Calculated properties

According to PET-OMat-S (machine-learned potential), the (11-20) surface of HfZrN2 [P-6m2] (4.8 Å film) has a surface energy γ of 2.00 J m⁻².

According to HSE06@PBE, an isolated sheet of monoclinic ordered Sb2Se1.5Te1.5 [Cm] (thickness of 3 layers) (remark: doubtful) has an ionization potential (IP) of 4.60 eV.

At the PET-MAD-S 1.6 (machine-learned potential) level, rhombohedral ordered Ta0.6Nb0.4C [R-3m] shows an elastic stiffness c44 of 192.1 GPa.

According to GGA-PBEsol, a C substitutional on N (C_N) in trigonal TaNbN [P3m1] (1 of 9 replaced) has an a of 3.098 Å, a unit cell dimension c of 4.822 Å, an average distance from the dopant site to its 6 nearest neighbors of 2.164 Å and a relative change in volume per atom of 0.263 %.

According to DFT-LDA, the (100) facet of argutite (germanium dioxide) (film thickness 11.0 Å) has an ionization potential (IP) of 8.66 eV.

At the r²SCAN level, the (100) facet of monoclinic PtCu5 [C2/m] (film thickness 12.9 Å) shows an electronic density of states at the Fermi level N(E_F) of 0.327 states/eV per atom.

According to GGA-PBEsol, the (100) facet of tetragonal SnSi2Ge3 [I-4m2] (H-capped slab of thickness 8.1 Å) has an E_vac − E_CBM of 3.56 eV.

According to GGA-PBEsol, C substituting for N (next to 3 Nb and 3 Ta) in TaNb2N3 [Cm] (1 in 18) has an a of 7.653 Å, a unit-cell edge length b of 2.936 Å, a unit cell dimension c of 5.834 Å, an average distance from the dopant site to its 6 nearest neighbors of 2.217 Å and a relative change in volume per atom of 0.227 %.

According to GGA-PBE, CoAg [P-6m2] (remark: without LO-TO splitting) has a maximum zone-center phonon frequency (no LO-TO splitting) of 207 cm-1.

According to GGA-PBEsol, a substitutional Mn impurity (Mn_Os) in hcp osmium (1 of 36 replaced) has an a of 2.721 Å, a unit cell dimension c of 4.310 Å, an average distance from the dopant site to its 12 nearest neighbors of 2.673 Å and a relative change in volume per atom of -0.602 %.

According to PET-MAD-S 1.6 (machine-learned potential), rhombohedral GeBi2SeTe3 [R3m] (remark: doubtful: it includes the strain energy of another functional's geometry) has an E_f of -0.25 eV per atom.

At the PET-OMat-S (machine-learned potential) level, cubic Cu4SnN4 [P-43m] shows a G_Hill of 51.61 GPa, a Hill-averaged Young's modulus of 138.1 GPa, an elastic stiffness c11 of 211.9 GPa, an elastic stiffness c12 of 106.3 GPa, an elastic stiffness c44 of 50.84 GPa and a polycrystalline Poisson's ratio ν (Hill average) of 0.337.

At the r²SCAN level, the (100) facet of tetragonal HfVSi [P4/nmm] (film thickness 9.1 Å) shows a mean nearest-neighbor separation of 2.568 Å, a height difference between the highest and lowest nuclei in the film of 7.386 Å and a shortest interatomic contact of 2.488 Å.

At the GGA-PBEsol level, neutral interstitial N (N_i) in rhombohedral Sc2In2GaN5 [R3m] (30-atom host supercell) (remark: doubtful) shows a computed largest E_g near the Fermi energy of 0.751 eV.

At the PET-MAD-S 1.6 (machine-learned potential) level, orthorhombic PdAuSn8 [C222] shows a G_Hill of 19.05 GPa and a Hill-averaged Young's modulus of 51.13 GPa.

According to GGA-PBE, a neutral Ge vacancy (V_Ge) in rhombohedral Li2GeTeO6 [R3] (40-atom host supercell) has a computed largest E_g near the Fermi energy of 1.624 eV and a computed ε(lowest unoccupied) − ε(highest occupied) of 0.000 eV. As measured, undoped Li2GeTeO6 (R3) has a band gap of 4.65 eV (powder, diffuse reflectance).